Calculated properties

We ran r²SCAN on KIF$_6$ (Pmn2$_1$, orthorhombic) and found that its volume is 18.8 Å³ per atom.

When the Li-Ba-Pb-Bi compound Li$_3$Ba$_3$Pb$_2$Bi (P$\bar{6}$m2, hexagonal) (no spin) is calculated with r²SCAN, the volume is 33.3 Å³ per atom.

When Fe$_2$NBr$_3$ (Immm, orthorhombic) is calculated with r2SCAN+U+rVV10, the volume is 24.7 Å³ per atom.

When the lithium yttrium vanadium oxide LiYVO$_4$ (Pnma, orthorhombic) is calculated with r2SCAN+U, the volume is 12.8 Å³ per atom.

When the rubidium copper thorium sulfide RbCuThS$_3$ (Cmcm, orthorhombic) is calculated with r²SCAN, the volume is 26.4 Å³ per atom.

When the chromium rhenium boride Cr$_3$ReB$_4$ (Imm2, orthorhombic) is calculated with GGA-PBE, the volume is 8.8 Å³ per atom.

When Heusler LiAg$_2$In is calculated with GGA-PBE, the volume is 18.3 Å³ per atom. Experimentally, it has a volume of 17.72 Å³/atom (diffraction).

When the magnesium indium aluminum telluride MgInAlTe$_4$ (I$\bar{4}$, tetragonal) is calculated with r2SCAN+rVV10, the volume is 34.0 Å³ per atom.

We ran r2SCANh on 4M-YSeF and found that its volume is 21.4 Å³ per atom. When YSeF (P21/m) is measured, the volume is 21.41 Å³/atom (diffraction).

We ran r²SCAN on the vanadium oxide V$_6$O$_{13}$ (Cm, monoclinic) and found that its volume is 11.6 Å³ per atom. In experiments on V6O13 (Pc), the volume is 11.54 Å³/atom (95 K, diffraction).

When RbTe (P-62m) is calculated with r²SCAN, the volume is 48.3 Å³ per atom.

We ran r²SCAN on GdTi2Os4B (P2/m) and found that its volume is 14.8 Å³ per atom.

We ran r2SCAN+rVV10 on Sr(IO3)2 (P-3c1) and found that its volume is 17.1 Å³ per atom. Experimentally, Sr(IO3)2 (P-1) has a volume of 16.06 Å³/atom (296 K, diffraction).

We ran r2SCAN+U on InTaO3 (R-3) and found that its volume is 17.6 Å³ per atom.

When the rubidium europium oxide RbEuO$_2$ (R$\bar{3}$m, rhombohedral) is calculated with r2SCAN+rVV10, the volume is 17.7 Å³ per atom. In the lab, it shows a volume of 17.98 Å³/atom (diffraction).

When the barium palladium fluoride BaPdF$_6$ (R$\bar{3}$, rhombohedral) is calculated with r²SCAN, the volume is 14.1 Å³ per atom.

We ran r²SCAN on tetragonal Cs2AuN3 (P4/mmm, tetragonal) and found that its volume is 28.3 Å³ per atom.

We ran r2SCAN+rVV10 on CoCl2 (P-3m1) and found that its volume is 20.4 Å³ per atom. Experiment gives CoCl2 (R-3m) a volume of 21.09 Å³/atom (diffraction).

We ran r2SCAN+U on ScCrTi2O6 (P1) and found that its volume is 10.7 Å³ per atom.

We ran r²SCAN on the Au-Al-Sn compound Au$_2$Al$_2$Sn (P6$_3$/mmc, hexagonal) and found that its volume is 19.9 Å³ per atom.

When BaSrPdF6 (Aea2) is calculated with r²SCAN, the volume is 16.9 Å³ per atom.

We ran r2SCAN+U on the sodium iron bromide Na$_2$FeBr$_4$ (Cmmm, orthorhombic) and found that its volume is 28.3 Å³ per atom.

When Cs2SrPbSn3 (P21/m) is calculated with r²SCAN, the volume is 43.5 Å³ per atom.

We ran GGA-PBE on BaZnSbH (P4/nmm) and found that its volume is 24.1 Å³ per atom.

We ran r²SCAN on NiSi$_2$P$_3$ (Imm2, orthorhombic) and found that its volume is 17.1 Å³ per atom.

When the manganese iron aluminum boride MnFeAlB$_2$ (Amm2, orthorhombic) is calculated with GGA-PBE, the volume is 9.2 Å³ per atom.

When the zinc iron oxide Zn$_2$FeO$_3$ (I$\bar{4}$m2, tetragonal) is calculated with r2SCAN+U, the volume is 12.0 Å³ per atom.

We ran r²SCAN on AcSI (Pnma, orthorhombic) and found that its volume is 31.9 Å³ per atom.

We ran r2SCAN+rVV10 on defect chalcopyrite HgAl$_2$Se$_4$ (I$\bar{4}$, tetragonal) and found that its volume is 25.5 Å³ per atom. Measurements on it find a volume of 24.99 Å³/atom (diffraction).

We ran r2SCAN+rVV10 on Tb$_2$O$_2$Te (I4/mmm, tetragonal) and found that its volume is 19.1 Å³ per atom. Experiment gives it a volume of 19.32 Å³/atom (diffraction).

When the Mg-Au-In compound MgAuIn (P4$_2$/mmc, tetragonal) is calculated with r²SCAN, the volume is 22.4 Å³ per atom.

We ran r²SCAN on Ge$_3$N$_4$ (P$\bar{4}$3m, cubic) and found that its volume is 11.7 Å³ per atom.